- HfN [P63/mmc], +2.4% uniaxial strain along [0001]: PBEsol cell volume per atom 11.5 Å³/atom; vs lab value: unstrained HfN (Fm-3m): volume 11.53 Å³/atom (diffraction)
- Sr$_{8}$Rh$_{2}$Co$_{3}$ [P4mm]: PBE cell volume per atom 30.9 Å³/atom
- Fe6GeAs [R-3m], on the lattice of Ru6GeAs: PBEsol density of states within about 0.2 eV of the Fermi energy 0.991 states/eV per atom, electron spin polarization in an energy window around E$_{F}$ -46.12 %, maximum atom-resolved spin moment 2.677 μB
- WNbO$_{4}$ [Cmmm]: PBEsol density of states within about 0.2 eV of the Fermi energy 0.499 states/eV per atom
- ordered In$_{0.5}$Al$_{0.5}$P$_{0.5}$Sb$_{0.5}$ [R3m]: SevenNet-0 (machine-learned potential) cell volume per atom 27.4 Å³/atom
- chromium orthoniobate [I-4m2], (001)-plane biaxial strain: +2%: r2SCAN unit-cell parameter a 3.977 Å, unit-cell parameter c 9.288 Å, calculated density 4.722 g/cm³, mean distance to the closest neighbouring atom 1.977 Å, minimum distance from Cr to its nearest neighbors 1.996 Å, longest Cr bond length in the first coordination shell 2.022 Å
- B$_{3}$Sb$_{2}$As [Imm2], (001)-plane biaxial strain: +1.5%: MACE-MPA-0 (machine-learned potential) energy relative to the unstrained structure 3.547 meV/atom, average of the two in-plane principal stresses (tension taken as positive) 2.234 GPa
- Pb$_{2}$GaNbO$_{6}$ [P4/mmm], (100)-plane biaxial strain: +0.5%: SCAN computed E$_{g}$ (direct) 1.592 eV
- titanium(III) bromide, sheet: PBEsol density of states within about 0.2 eV of the Fermi energy 0.517 states/eV per atom, electron spin polarization in an energy window around E$_{F}$ 99.76 %, maximum atom-resolved spin moment 0.776 μB
- Ba$_{2}$MnFeO$_{6}$ [P4/mmm], (001)-plane biaxial strain: +3%: HSE06 computed band-gap energy 0.00 eV
- Zr2Co2AsSb [R3m]: PBE (remark: without LO-TO splitting) maximum zone-center phonon frequency (no LO-TO splitting) 255 1/cm
- ordered GaAs$_{0.75}$Sb$_{0.25}$ [Amm2], using the In$_{4}$As$_{3}$Sb cell parameters: vdW-DF-C09 computed band-gap energy 0.00 eV; vs lab value: GaAs0.75Sb0.25 (alloy, F-43m): band gap 1.08 eV (film, 300 K, photoemission)